Simulation summary

Within PBEsol, HfZr3O8 (Pm) is found to have a low-frequency dielectric constant of 26.9. Within MS2, Ag3Ga (Pm-3m, No. 221) is found to have a mean atomic volume of 16.4 Å³ per atom. Within LDA, KRbLaYTeS3 (Pm, No. 6) is found to have a mean atomic volume of 28.8 Å³ per atom. Within PBEsol, BeCdSeTe (Cc, No. 9) is found to have a mean atomic volume of 24.4 Å³ per atom. Within r²SCAN, AgCuGa2Se4 (I-42m, No. 121) (remark: without LO-TO splitting) is found to have a highest-frequency Γ mode without LO–TO splitting of 259 cm-1. InB3As2Sb2 (P-4m2) (on the lattice of InB3P2Sb2) was studied in AM05, where its DOS near EF (about ±0.2 eV) equals 0.048 states/eV per atom. Experimentally, unstrained NaNbO3 (Pbcm) has a smallest direct gap of 4.45 eV (295 K, spectroscopic ellipsometry). Within PBE0, ilmenite NaNbO3 (-1% biaxial strain in the (0001) plane) is found to have a calculated Eg^dir of 6.490 eV. Within PBEsol, Hf2Nb2In (I4/mmm) is found to have a formation energy per atom of -0.13 eV/atom. Within PBEsol, KLiMgTe2 (I-4m2, No. 119) is found to have a mean atomic volume of 29.9 Å³ per atom. Within evGW@r²SCAN, Sr3Sc4O9 (R-3) is found to have a calculated band gap of 6.30 eV. MgZn2Se3 (P-4m2, No. 115) was studied in HSE06, where its calculated band gap equals 2.71 eV. Within r²SCAN, NaAgLiSb (P63mc) (+0.5% biaxial strain in the (0001) plane) is found to have a strain energy Es of 0.302 meV per atom and a mean in-plane normal stress in the tension-positive convention of 0.436 GPa. Within r²SCAN, MgSc3O (Pm-3m) (+4.5% shear strain between [110] and [001]) is found to have a DOS near EF (about ±0.2 eV) of 0.530 states/eV per atom, a strain energy Es of 9.167 meV per atom and a shear stress τ of 3.590 GPa. CsClF6 (R-3) (+1.6% biaxial strain in the (0001) plane, other dimensions held) was studied in HSE06, where its calculated Eg^dir equals 4.600 eV. Ta2CoAl3 (R-3m) (at 2.5 GPa) was studied in HSE06, where its calculated band gap equals 0.00 eV. Within PBEsol, Ca3Cd2Cu2As4 (P-3m1) is found to have a Voigt–Reuss–Hill shear modulus of 39.94 GPa, an isotropic Young's modulus in the Voigt–Reuss–Hill (VRH) scheme of 99.00 GPa, a second-order elastic constant C11 of 140.7 GPa, a second-order elastic constant C12 of 46.10 GPa and a second-order elastic constant C13 of 33.25 GPa. Sr2CdP2 (P3m1, No. 156) was studied in PBEsol (remark: doubtful), where its hole effective mass mh* harmonically averaged over directions equals 0.478 m_0. MgCd2Zn2Te5 (I-4m2, No. 119) was studied in PBEsol, where its second-order elastic constant C13 equals 36.35 GPa, its second-order elastic constant C33 equals 57.86 GPa, its second-order elastic constant C44 equals 21.12 GPa, its νH equals 0.333, its vL (polycrystal) equals 3.477 km/s and its transverse elastic wave velocity in the polycrystal equals 1.742 km/s. TiPt2S3Se3 (P3m1, No. 156) (-1.5% biaxial strain in the (0001) plane) was studied in HISS, where its calculated Eg^dir equals 1.272 eV. Within r²SCAN, GaAlN2 (R-3m) (+1.5% uniaxial strain along [0001]) is found to have an a-axis length of 2.916 angstrom, a unit-cell parameter c of 29.09 angstrom, a mass per unit volume of 5.802 g/cm^3, an average nearest-neighbor distance ⟨dNN⟩ of 2.064 angstrom, a shortest center-to-vertex distance in the Al coordination polyhedron of 2.043 angstrom and a longest Al bond length in the first coordination shell of 2.054 angstrom. Na3Ba3AsSb2 (P-62m, No. 189) was studied in PET-OMat-S (machine-learned potential), where its incompressibility equals 27 GPa. Ca2Cu2AsSb (P-6m2, No. 187) (-1.2% biaxial strain in the (10-10) plane) was studied in HSE06 (remark: doubtful), where its calculated Eg^dir equals 0.557 eV. Within optB86b-vdW, Ti3MoC2N2 (P4mm) is found to have a mean atomic volume of 9.8 Å³ per atom. Within r²SCAN, MgZnO2 (P-3m1, No. 164) (-0.5% uniaxial strain along [0001]) is found to have a strain averaged over the two transverse directions of 0.119 %. TiRhNi2 (I4/mmm) was studied in r²SCAN, where its magnetic moment per atom equals 0.27 μB per atom. Ti3Ru3C2N4 (P3m1) was studied in r²SCAN+SOC, where its formation energy per atom equals -0.62 eV/atom. CdZn5S6 (P-4m2, No. 115) was studied in PBEsol, where its lowest optical phonon frequency at Γ (imaginary shown as negative) equals 47.44 cm-1, its average κL at 300 K equals 14.75 W/mK, its phonon thermal conductivity κph in the plane normal to c at 300 K equals 16.60 W/mK, its lattice thermal conductivity parallel to c (300 K) equals 11.04 W/mK and its isotopically pure lattice thermal conductivity κ_pure at 300 K, averaged over x, y and z equals 15.86 W/mK. NbRuCu4 (F-43m, No. 216) was studied in PBEsol (remark: without LO-TO splitting), where its highest-frequency Γ mode without LO–TO splitting equals 401 cm-1. Within LDA (VWN), MgHg2Te3 (Imm2, No. 44) (remark: doubtful: the gap is so narrow that the bands may be crossed or inverted) is found to have a calculated band gap of 0.03 eV. Ge2SSe2Te (P3m1, No. 156) was studied in r²SCAN+rVV10 (remark: without LO-TO splitting), where its highest-frequency Γ mode without LO–TO splitting equals 329 cm-1. ZrAlGa2 (P4/mmm, No. 123) was studied in SevenNet-l3i5 (machine-learned potential), where its formation energy per atom equals -0.50 eV/atom. CuPt-ordered Ga2PAs (R3m) (+1% biaxial strain in the (0001) plane, other dimensions held) was studied in MACE-MPA-0 (machine-learned potential), where its strain energy Es equals 2.465 meV per atom and its mean in-plane normal stress in the tension-positive convention equals 1.736 GPa.